formula	space group	case	functional	remark	result	experiment
Ag2ZnSiSSe3	Cm	Cm order with 50% unlike pairs	HSE06	-	crystallographic density Dx 5.086 g cm⁻³; mean nearest-neighbour distance 2.336 Å; lattice parameter a 10.88 Å; unit-cell parameter b 8.276 Å; unit-cell parameter c 8.383 Å; β (conventional cell) 90.68 deg	-
MgHgPb₂As₄	I4̄, tetragonal	(001) biaxial strain, ε = +0.5%	r2SCAN	-	V/N 29.8 Å3/atom	-
PtPd₂Au	P4/mmm, tetragonal	(001) biaxial strain, ε = +1%	rMS-RPBEl	-	V/N 15.4 Å3/atom	-
C₁₄H₄S₁₂	P1̄, triclinic	-	r2SCAN+D3(BJ)	without LO-TO splitting	ω_max(Γ) 3177 cm⁻¹	-
CaGeAs₂O₈	C2/m, monoclinic	-	HSE06	-	formation energy from the elements -1.78 eV per atom	-
Na₂Hg₂AsP	P4̄m2, tetragonal	-	PET-OMAD-S (machine-learned potential)	-	V/N 22.3 Å3/atom	-
B2 FeCo	Pm3̄m, cubic	-	r2SCAN+rVV10	-	V/N 11.3 Å3/atom	volume 11.66 Å³/atom (diffraction)
Sc5IrIn4	P4/mmm	-	HSE06	-	electronic density of states near the Fermi level (within about 0.2 eV) 0.384 states/eV per atom	-
NaMnO₂	P1̄, triclinic	-	PBEsol	-	crystallographic density Dx 4.269 g cm⁻³; mean nearest-neighbour distance 2.013 Å; lattice parameter a 2.831 Å; unit-cell parameter b 3.177 Å; unit-cell parameter c 5.512 Å; Na-site bond length averaged over the 2 nearest neighbours 2.338 Å	NaMnO2 (β, Pmmn): density 4.2 g/cm³
VPd3	P63/mmc	+0.75% biaxial strain in the (0001) plane	r2SCAN	doubtful	local orbital moment on the most magnetic species 0.007 Bohr magnetons; energy relative to the unstrained structure 1.867 meV per atom; mean biaxial stress (tension positive) 1.985 GPa	-
NiTi austenite	-	-	RPA@r2SCAN	doubtful: it includes the strain energy of another functional's geometry	formation energy from the elements -0.32 eV per atom	formation enthalpy -15.9 kcal/mol (CsCl type, 298 K)
Ti₆AgSe₈	R3̄, rhombohedral	-	SevenNet-l3i5 (machine-learned potential)	-	formation energy from the elements -1.00 eV per atom	-
LaAu₂Li₂	I4/mmm, tetragonal	(001) biaxial strain, ε = -0.8%	CHGNet 0.3.0 (machine-learned potential)	-	V/N 21.0 Å3/atom	-
Ni2In-type CaH₂	-	P63/mmc symmetry prior to optimization	OFR2	-	calculated energy band gap 0.92 eV	-
HgGaAlSe₃Te	P1, triclinic	-	HSE06	-	electron band mass 0.16 m₀	-
H₃Te₂	P1, triclinic	-	r2SCAN+D3(BJ)	-	hole effective mass (harmonic mean over directions) 0.435 m₀	-
BaLaTi2O6	P4/mmm	-	r2SCAN	-	V/N 12.5 Å3/atom	-
LuCrB₄	Cmmm, orthorhombic	in the ScCrB₄ lattice	r2SCAN	-	mean nearest-neighbour distance 1.930 Å; Lu-site bond length averaged over the 14 nearest neighbours 2.601 Å	-
LaMnP₂	R3̄m, rhombohedral	in the LaTiP₂ lattice	PBEsol	-	total magnetic moment per atom 0.50 Bohr magnetons per atom	-
Rb2SnCl4I2	I4/mmm	-	HSE06	-	calculated minimum direct band gap 2.366 eV; median energy of optical excitations 8.995 eV	-
NaLuTe₂	P3m1, trigonal	P3m1-type order, 25% pairs of dissimilar atoms	HISS	-	calculated energy band gap 0.00 eV	-
Cr4NbGa3	I4/mmm	-	PET-OMat-S (machine-learned potential)	-	Voigt–Reuss–Hill shear modulus 77.60 GPa; VRH Young's modulus 196.2 GPa; elastic stiffness c11 251.2 GPa; elastic stiffness c12 64.51 GPa; elastic stiffness c13 98.54 GPa; elastic stiffness c33 224.5 GPa	-
CsYCdCl6	P312	-	HSE06	doubtful	hole effective mass (harmonic mean over directions) 8.031 m₀	-
La₄BiAs₂Te	P2/m, monoclinic	-	PET-MAD-S 1.6 (machine-learned potential)	-	softest optical mode frequency at q = 0 (negative if unstable) 58.15 cm⁻¹	-